SevenNet-l3i5 (machine-learned potential) gives tetragonal ordered Hf0.5Ti1.5CN in P4mm a Voigt–Reuss–Hill shear modulus of 160.8 GPa, a Hill Young's modulus EH of 399.1 GPa, a second-order elastic constant C11 of 458.6 GPa, a second-order elastic constant C12 of 174.4 GPa, a second-order elastic constant C13 of 133.7 GPa and a second-order elastic constant C33 of 509.5 GPa.
PET-OMat-S (machine-learned potential) predicts that monoclinic CoFe2MnNi6 in P2_1/m has a Voigt–Reuss–Hill shear modulus of 85.11 GPa, a Hill Young's modulus EH of 219.7 GPa, a largest normal-mode wavenumber at the simulation cell's Brillouin-zone center of 286.2 cm⁻¹, a formation energy referenced to the P21/m phases of MnFe3Ni6 and MnCo3Ni6 of -13.07 meV/atom, an isotropic Poisson ratio (VRH) of 0.291 and a longitudinal sound speed in the polycrystalline material of 5.806 km s⁻¹.
SevenNet-l3i5 (machine-learned potential) gives Nb4CoPt3Ge4 in Pm a Voigt–Reuss–Hill shear modulus of 49.15 GPa, a Hill Young's modulus EH of 135.8 GPa, a largest normal-mode wavenumber at the simulation cell's Brillouin-zone center of 268.8 cm⁻¹, a formation energy referenced to the Pnma phases of NbCoGe and NbPtGe of 4.117 meV/atom, an isotropic Poisson ratio (VRH) of 0.381 and a longitudinal sound speed in the polycrystalline material of 4.744 km s⁻¹.
MACE-MPA-0 (machine-learned potential) predicts that monoclinic CaMg5Sn6 in C2/m (remark: doubtful) has a Voigt–Reuss–Hill shear modulus of 10.30 GPa, a Hill Young's modulus EH of 28.56 GPa, an isotropic Poisson ratio (VRH) of 0.386, a longitudinal sound speed in the polycrystalline material of 3.362 km s⁻¹, a polycrystalline shear wave velocity of 1.446 km s⁻¹ and a θD^el of 167.4 K.
PET-OMAD-S (machine-learned potential) predicts that orthorhombic AgNbS2Se in Cmc2_1 has a Voigt–Reuss–Hill shear modulus of 30.79 GPa, a Hill Young's modulus EH of 82.63 GPa, a largest normal-mode wavenumber at the simulation cell's Brillouin-zone center of 353.9 cm⁻¹, a formation energy referenced to the Cmcm phases of AgNbSe3 and AgNbS3 of -3.029 meV/atom, an isotropic Poisson ratio (VRH) of 0.342 and a longitudinal sound speed in the polycrystalline material of 4.550 km s⁻¹.
SevenNet-l3i5 (machine-learned potential) predicts that hexagonal Ge3Mg2O8 in P6_3mc has a Voigt–Reuss–Hill shear modulus of 69.00 GPa, a Hill Young's modulus EH of 178.8 GPa, a second-order elastic constant C11 of 301.9 GPa, a second-order elastic constant C12 of 123.1 GPa, a second-order elastic constant C13 of 80.19 GPa and a second-order elastic constant C33 of 191.8 GPa.
PET-MAD-S 1.6 (machine-learned potential) gives tetragonal Si10TaV2W2 in I4/mmm a Voigt–Reuss–Hill shear modulus of 166.3 GPa, a Hill Young's modulus EH of 385.1 GPa, a second-order elastic constant C11 of 329.1 GPa, a second-order elastic constant C12 of 136.3 GPa, a second-order elastic constant C13 of 78.94 GPa and a second-order elastic constant C33 of 444.2 GPa.
PET-OMat-S (machine-learned potential) predicts that rhombohedral Au3InMg4 in R-3m has a Voigt–Reuss–Hill shear modulus of 21.22 GPa, a Hill Young's modulus EH of 57.64 GPa, a second-order elastic constant C11 of 109.7 GPa, a second-order elastic constant C12 of 56.68 GPa, a second-order elastic constant C13 of 39.13 GPa and a second-order elastic constant C33 of 120.3 GPa.
GGA-PBEsol predicts that tetragonal GeSc2Te4 in I-4m2 has a Voigt–Reuss–Hill shear modulus of 31.00 GPa, a Hill Young's modulus EH of 77.68 GPa, a second-order elastic constant C11 of 136.7 GPa, a second-order elastic constant C12 of 12.43 GPa, a second-order elastic constant C13 of 12.63 GPa and a second-order elastic constant C33 of 123.1 GPa.
PET-MAD-S 1.6 (machine-learned potential) predicts that monoclinic Sc3SeSi in P2_1/m has a Voigt–Reuss–Hill shear modulus of 44.41 GPa, a Hill Young's modulus EH of 110.4 GPa, an isotropic Poisson ratio (VRH) of 0.243, a longitudinal sound speed in the polycrystalline material of 5.977 km s⁻¹, a polycrystalline shear wave velocity of 3.482 km s⁻¹ and a θD^el of 410.8 K.
LDA predicts that cubic Ca6FNSiSn in F-43m has a Voigt–Reuss–Hill shear modulus of 47.24 GPa, a Hill Young's modulus EH of 111.6 GPa, a largest normal-mode wavenumber at the simulation cell's Brillouin-zone center of 464.2 cm⁻¹, an isotropic Poisson ratio (VRH) of 0.181, a longitudinal sound speed in the polycrystalline material of 6.037 km s⁻¹ and a polycrystalline shear wave velocity of 3.767 km s⁻¹.
r²SCAN gives SnGe5Si2 in I-4 a Voigt–Reuss–Hill shear modulus of 53.40 GPa, a Hill Young's modulus EH of 128.7 GPa, a second-order elastic constant C11 of 126.1 GPa, a second-order elastic constant C12 of 45.86 GPa, a second-order elastic constant C13 of 46.41 GPa and a second-order elastic constant C33 of 124.4 GPa.
When ZrCoBi (F-43m) is measured, the Poisson's ratio is 0.278 (polycrystal, 295 K, ultrasonic speeds of sound). GGA-PBEsol gives ZrCoBi in F-43m a Voigt–Reuss–Hill shear modulus of 69.72 GPa, a Hill Young's modulus EH of 178.2 GPa, a second-order elastic constant C11 of 261.2 GPa, a second-order elastic constant C12 of 70.17 GPa, a second-order elastic constant C44 of 56.37 GPa and an isotropic Poisson ratio (VRH) of 0.278.
r2SCAN+rVV10 gives hexagonal B5GaN6 in P-62m a Voigt–Reuss–Hill shear modulus of 84.53 GPa, a Hill Young's modulus EH of 210.9 GPa and an isotropic Poisson ratio (VRH) of 0.247.
EAM (force field) predicts that orthorhombic AgAl5CuPt in Cmcm has a Voigt–Reuss–Hill shear modulus of 42.94 GPa, a Hill Young's modulus EH of 112.9 GPa, a largest normal-mode wavenumber at the simulation cell's Brillouin-zone center of 318.5 cm⁻¹, a formation energy referenced to the Cmmm phases of Ag2CuAl5 and Pt2CuAl5 of 52.55 meV/atom, an isotropic Poisson ratio (VRH) of 0.315 and a longitudinal sound speed in the polycrystalline material of 4.876 km s⁻¹.
HSE06 gives tetragonal ordered BaMnAl0.5In2.5 in I4/mmm (remark: not the ground state; doubtful) a Voigt–Reuss–Hill shear modulus of 21.65 GPa, a Hill Young's modulus EH of 48.04 GPa, a largest normal-mode wavenumber at the simulation cell's Brillouin-zone center of 346.6 cm⁻¹, a formation energy referenced to the Pm-3m phases of BaMnAl3 and BaMnIn3 of 0.782 meV/atom, an isotropic Poisson ratio (VRH) of 0.109 and a longitudinal sound speed in the polycrystalline material of 2.898 km s⁻¹.